NiIn6 (space group No. 123), aluminum incorporated on the indium sublattice (Al_In) (site 3 of 3), 1-in-24 replacement; hybrid DFT (HSE06); N(E) within ~0.4 eV of EF 0.412 states/eV per atom
SrSbS2I (space group No. 11), (010) facet, film thickness 10.5 Å; SevenNet-0 (machine-learned potential); surface energy σ 0.12 J/m²
YSc3Ni4 (space group R-3m), neutral Sc-on-Ni antisite (11-fold site), 32-atom cell; DFT (PBEsol); N(E) within ~0.4 eV of EF 0.767 states/eV per atom
Sr2Ni2Sn2N (space group No. 12); DFT (r2SCAN); average volume per atom 21.6 Å^3/atom
Hf3Zr2C2N3 (space group No. 107), (110) facet, film thickness 9.1 Å; DFT (PBEsol); N(E) within ~0.2 eV of EF 0.206 states/eV per atom
lanthanum titanium trioxide (space group No. 12); DFT (r2SCAN); unit cell dimension a 13.19 Å; cell parameter along the b axis 3.883 Å; lattice parameter c 5.897 Å; density ρ 5.169 g/cm³; average nearest-neighbor distance ⟨dNN⟩ 2.023 Å; conventional unit cell angle β 92.76 deg
ScZr3Co8 (space group R3m), Ti substituting for Sc, 1 in 4; r2SCAN+SOC; N(E) within ~0.4 eV of EF 1.216 states/eV per atom
LiFeSi2O6 pyroxene (space group No. 15); DFT (r2SCAN) (remark: not the ground state); average volume per atom 10.5 Å^3/atom; vs observed: volume 10.39 Å³/atom (diffraction)
SbSeCl (space group R-3m), sheet, 2 layers; r2SCAN+D4; ionization potential (IP) 5.99 eV
MoRh6Ga (space group No. 123); hybrid DFT (HSE06); formation energy per atom -0.44 eV/atom
Li2Sr2AsP (space group No. 26); DFT-LDA (remark: doubtful: it includes the strain energy of another functional's geometry); alloy formation enthalpy from the Pnma parent compounds LiSrAs and LiSrP 2.811 meV atom⁻¹
cubic Zr2C (space group Fd-3m), (001) surface, 7.0 Å film; hybrid DFT (HSE06); N(E) within ~0.2 eV of EF 0.486 states/eV per atom
BaCrS2 (space group No. 129), (100) facet, film thickness 9.1 Å; DFT (r2SCAN); net spin moment 1.00 μ_B/atom
Hf2ZrSiC4 (space group No. 156), (11-20) facet, film thickness 7.0 Å; hybrid DFT (HSE06); surface energy σ 1.74 J/m²
RuAgCu2, (11-20) thin film, ~8 Å thick, outermost Ag replaced by Pt; HISS; calculated energy gap 0.00 eV
In5NP2Sb2 (space group No. 160), (11-20) facet, film thickness 8.4 Å; DFT (r2SCAN); average nearest-neighbor distance ⟨dNN⟩ 2.499 Å; geometric slab thickness excluding atomic radii 7.846 Å; shortest nearest-neighbor distance 2.084 Å
Sr2Ir2GaSi (space group P4mm), neutral Ir-on-Ga antisite, 24-atom cell; v2-sregTM; N(E) within ~0.4 eV of EF 0.441 states/eV per atom
Be4SeTe3 (space group No. 115), phosphorus incorporated on the selenium sublattice (P_Se), 1-in-8 replacement; AM05 (remark: doubtful: it includes the strain energy of another functional's geometry); substitutional energy 1.74 eV
TaMoN2 (space group No. 3); DFT (r2SCAN); average volume per atom 10.4 Å^3/atom
ScAsS4 (space group No. 82); hybrid DFT (HSE06); calculated energy gap 2.32 eV
VTaNbC3 (space group P3m1); DFT (PBEsol); elastic modulus C33 565.2 GPa; elastic modulus C44 252.4 GPa; VRH Poisson's ratio 0.225
tantalum diboride (space group No. 164), magnesium incorporated on the tantalum sublattice (Mg_Ta), 1-in-18 replacement; PET-OMat-S (machine-learned potential); substitutional energy 0.63 eV
Ag2VAsO6 (space group No. 2), germanium incorporated on the arsenic sublattice (Ge_As), 1-in-4 replacement; DFT (r2SCAN); total spin moment per cell 1 μ_B; highest spin magnetic moment among all atomic sites 0.159 μ_B
Mg3Y3CuZn2 (space group P-62m), (10-10) surface, 6.4 Å film; HISS; work function Φ 2.98 eV